First-principles data

With DFT (r2SCAN), we obtain for hexagonal Cd2 Sr1 (P6₃/mmc) an enthalpy of formation of -0.35 eV atom⁻¹. Calculations on baddeleyite-type TiO₂ (P2₁/c) with r2SCAN+rVV10 yield an enthalpy of formation of -3.35 eV atom⁻¹. Measurements on TiO2 (P42/mnm) find a formation enthalpy of -943.9 kJ/mol, or -3.261 eV/atom (298 K, CODATA review of thermochemical data). With r2SCAN+rVV10, we obtain for tetragonal Cu1 Ho1 Sb2 (P4/nmm) an enthalpy of formation of -0.69 eV atom⁻¹. With r2SCAN+rVV10, we obtain for cubic Co3 Pa3 Sb4 (I4̄3d) an enthalpy of formation of -0.68 eV atom⁻¹.